First-principles data

When Mg₃Cd₂O₅ (R3̄m) is calculated with DFT-r2SCAN, the volume is 10.7 Å³ per atom.

We ran HSEsol on BaMg₂P₂ (I4/mmm) and found that its volume is 23.3 Å³ per atom.

We ran r2SCAN+rVV10 on Bi₂IrO₇ (P2₁/c) and found that its energy of formation is -0.96 eV per atom.

We ran DFT-r2SCAN on Ti₂Fe₂C (Fd3̄m) and found that its calculated band gap is 0.00 eV.

When LiMnF₃ (R3c) is calculated with r2SCAN+U, the net moment is 0.00 μB per atom.

When Cr₂₅Ge₃ (P4̄m2) is calculated with DFT-r2SCAN, the volume is 13.0 Å³ per atom.

When cubic perovskite strontium ferrate(IV) is calculated with DFT-r2SCAN, the shear modulus is 105 GPa and the Young's modulus is 256 GPa.

When RaBiO₃ (R3) is calculated with DFT-r2SCAN, the density is 8.42 g/cm³, the energy above competing phases is 118 meV/atom and the cohesive energy is 4.28 eV/atom.

When Ti₃Si₄ (Cmcm) is calculated with DFT-r2SCAN, the bulk modulus is 142 GPa.

When the (111) surface of Cs2KEuF6 (Fm-3m) is calculated with r2SCAN+rVV10, the surface energy is 0.40 J/m².

We ran r2SCAN+rVV10 on SnIrO₄ (Pmmm) and found that its energy of formation is -1.44 eV per atom.

We ran DFT-r2SCAN on BaPd₃Si₅ (C2) and found that its density is 5.72 g/cm³, its energy above competing phases is 47 meV/atom, its cohesive energy is 4.68 eV/atom and its states at Fermi level is 0.26 per eV per atom.

We ran DFT-r2SCAN on ZnTa2O5 (C2/c) and found that its net moment is 0.00 μB per atom.

When NaV2O4 (Pnma) is calculated with r2SCAN+U, the shear modulus is 79 GPa and the Young's modulus is 203 GPa.

We ran DFT-r2SCAN on YNbCo (P4/mmm) and found that its net moment is 0.00 μB per atom.

We ran r2SCAN+DMFT at 600 K with a fixed double counting, paramagnetic on Cr₃Mn₂ (I4/mmm) (double counting: fixed, bands: r2scan, kelvin: 600) and found that its paramagnet's gap by DMFT is 0.0 eV.

When Ba₂HfReN₅ (P4/nmm) is calculated with DFT-r2SCAN, the density is 7.41 g/cm³, the energy above competing phases is 113 meV/atom and the cohesive energy is 5.66 eV/atom.

When SiSb₄ (R3̄) is calculated with r2SCAN+rVV10, the net moment is 0.00 μB per atom.

When Ca₃NbO₅ (P2₁/c) is calculated with DFT-HSE06, the calculated band gap is 2.06 eV.

When Na2HfS3 (Fddd) is calculated with DFT-HSE06, the energy of formation is -1.62 eV per atom.

When LiHg₆Os₇O₂₄ (P1̄) is calculated with r2SCAN+rVV10, the energy of formation is -0.84 eV per atom.

We ran DFT-r2SCAN on the (110) surface of VMnC (P4/mmm) and found that its surface energy is 1.80 J/m².

We ran r2SCAN+rVV10 on Cu₃Ge₂Sb₅ (P4/mmm) and found that its energy of formation is 0.27 eV per atom.

When a (011̄2) slab of ScSnO₂ (R3̄m) is calculated with DFT-r2SCAN, the surface energy is 0.81 J/m².

When MgSc₂TiS₆ (R3̄) is calculated with DFT-HSE06, the calculated band gap is 1.81 eV.

We ran HSE06 with spin-orbit coupling on Rb₂Sr₂Au₃Bi (R3̄m) and found that its narrowing of HSE06's band gap by spin-orbit coupling is 0.00 eV.

When GeIrF₈ (P1̄) is calculated with r2SCAN+rVV10, the calculated band gap is 0.47 eV.

We ran the RPA on formation and cohesion (on r2SCAN's orbitals) on YNb₃O₆ (P6̄2m) and found that its formation energy by the RPA is -2.92 eV per atom and its cohesive energy by the RPA is 6.91 eV per atom.

We ran r2SCAN+U on ZnNiPtO₄ (Imma) and found that its density is 8.29 g/cm³.

We ran DFT-r2SCAN on a (102) slab of MnCoGa₂ (P4/mmm) and found that its surface energy is 1.30 J/m².

When bismuth orthovanadate (BiVO₄) (Pbcn) is calculated with the RPA on the volume (on r2SCAN's orbitals), the volume by the RPA is 13.42 Å³ per atom. Measurements on BiVO4 (Pbcn) find a volume of 13.51 Å³/atom (diffraction).

When GeSb₂Se₇ (P1̄) is calculated with r2SCAN+rVV10, the density is 4.92 g/cm³, the energy above competing phases is 41 meV/atom and the cohesive energy is 3.05 eV/atom.